First-principles data

## cubic spinel Zn2GeO4 (#227)
r2SCAN+D3(BJ)-ATM results
formation energy: -1.73 eV per atom

## In3 Pd1 Pt2 Zn3 Zr3 (#44)
GGA-PBEsol results
mean atomic volume: 17.5 Å³ per atom

## cadmium zinc sulfide (CdZn2S3) (#156), ε_biax = +2.4% in the (11-20) plane
LDA results
effective mass of electrons: 0.14 m0

## ScZrNi2 intermetallic (#225), lattice parameters set to ScZrRu2 values
GGA-PBEsol results
computed bandgap energy: 0.00 eV

## scandium indium aluminum nitride (ScIn2AlN4) (#65)
WC results
remark: doubtful: it includes the strain energy of another functional's geometry
formation energy: -0.82 eV per atom

## Ge6 S5 Se1 (#164)
MACE-MPA-0 (machine-learned potential) results
remark: without LO-TO splitting
highest-frequency Γ mode without LO–TO splitting: 237 1/cm

## zirconium niobium nitride (Zr2NbN3) (#164)
mTASK results
N(E) within ~0.2 eV of E_F: 0.320 states/eV per atom

## strontium manganese cobalt phosphide (SrMnCoP2) (#119)
HSE results
N(E) within ~0.2 eV of E_F: 0.304 states/eV per atom

## yttrium tantalum nitride (YTaN2) (#194)
optB88-vdW results
remark: without LO-TO splitting
highest-frequency Γ mode without LO–TO splitting: 640 1/cm

## Ir2TiAl4 intermetallic (#166), lattice parameters set to Ir2CuAl4 values
HSE results
computed bandgap energy: 0.00 eV

## Hg1 S1 Te4 Zn4 (#82)
r²SCAN results
lowest optical phonon frequency at Γ (imaginary shown as negative): 44.74 1/cm

## indium gallium phosphide (InGa2P3) (#119), +2.4% biaxial strain in (001), no Poisson relaxation
PET-OMat-S (machine-learned potential) results
remark: without LO-TO splitting
highest-frequency Γ mode without LO–TO splitting: 327 1/cm

## H5NF2 (Imm2)
rVV10 results
remark: without LO-TO splitting
highest-frequency Γ mode without LO–TO splitting: 3290 1/cm

## lithium tin oxide (Li2SnO3) (#36)
mBJ results
computed bandgap energy: 3.92 eV

## barium magnesium hydride (Ba2MgH6) (#164)
TM results
formation energy: -0.57 eV per atom

## HgIn2Te3Se (Cm)
r2SCAN+D3(BJ) results
effective mass of electrons: 0.11 m0

## Ir8PdPt intermetallic (#83)
MS-PBEl results
N(E) within ~0.4 eV of E_F: 1.015 states/eV per atom
excess enthalpy over a mechanical mixture of I4/m Ir4Pt and I4/m Ir4Pd: -0.648 meV per atom

## Cu3Au-type MnPt3, ε_biax = -1.6% in the (110) plane
r²SCAN results
remark: without LO-TO splitting
highest-frequency Γ mode without LO–TO splitting: 224 1/cm

## bismuth tin telluride (Bi2SnTe) (#122)
r²SCAN results
mean atomic volume: 43.2 Å³ per atom

## Al2 In2 P3 Sb1 (#38)
r²SCAN results
mean atomic volume: 25.1 Å³ per atom

## Ge1 Si1 (#12)
PET-OMat-S (machine-learned potential) results
mean atomic volume: 21.9 Å³ per atom

## C1 N3 Ta1 W3 (#25), lattice parameters set to VW3CN3 values
r²SCAN results
electrical resistivity at 300 K: 21.4 μΩ cm

## As1 Bi1 La3 Sb1 (#15)
GGA-PBEsol results
computed bandgap energy: 0.00 eV

## As1 Mg2 Na2 Sb1 (#99), SL with (m, n) = (1, 1)
PET-OMat-S (machine-learned potential) results
formation energy: -0.55 eV per atom

## PbGe3Si (Imm2), +3% uniaxial strain along [010], other dimensions held
HSE results
N(E) within ~0.2 eV of E_F: 0.036 states/eV per atom
strain energy: 8.183 meV per atom
uniaxial stress σ (positive in tension): 3.272 GPa

## strontium gold antimonide (SrAuSb) (#187)
GGA-PBEsol results
mean atomic volume: 27.4 Å³ per atom
experimental value: SrAuSb (P63/mmc): volume 27.40 Å³/atom (diffraction)

## lanthanum nickel indium carbide (La2NiInC) (#123)
PET-OMat-S (machine-learned potential) results
mean atomic volume: 22.6 Å³ per atom

## magnesium copper gallium selenide (Mg2CuGaSe4) (#121), uniaxially strained by +1.6% along [110]
r²SCAN results
low-frequency dielectric constant: 8.6

## Nb2Ag (I4/mmm)
r²SCAN results
N(E) within ~0.2 eV of E_F: 0.658 states/eV per atom
direction-averaged ω_p: 5.977 eV
basal-plane Drude plasma energy ħω_p: 6.402 eV
c-axis Drude plasma frequency: 5.021 eV
directionally averaged resistivity–mean free path product: 9.091 10⁻¹⁶ Ω m²
resistivity–mean free path product in the basal plane: 7.698 10⁻¹⁶ Ω m²

## As1 P1 Rh2 Ti2 (#115)
GGA-PBEsol results
remark: doubtful
effective mass of electrons: 0.58 m0

## LuTe (P4/nmm)
HISS results
N(E) within ~0.2 eV of E_F: 0.439 states/eV per atom
mean carrier speed at the Fermi energy: 5.860 10⁵ m/s

## C6 Si2 Ta1 W3 (#156)
MACE-MPA-0 (machine-learned potential) results
formation energy: 0.20 eV per atom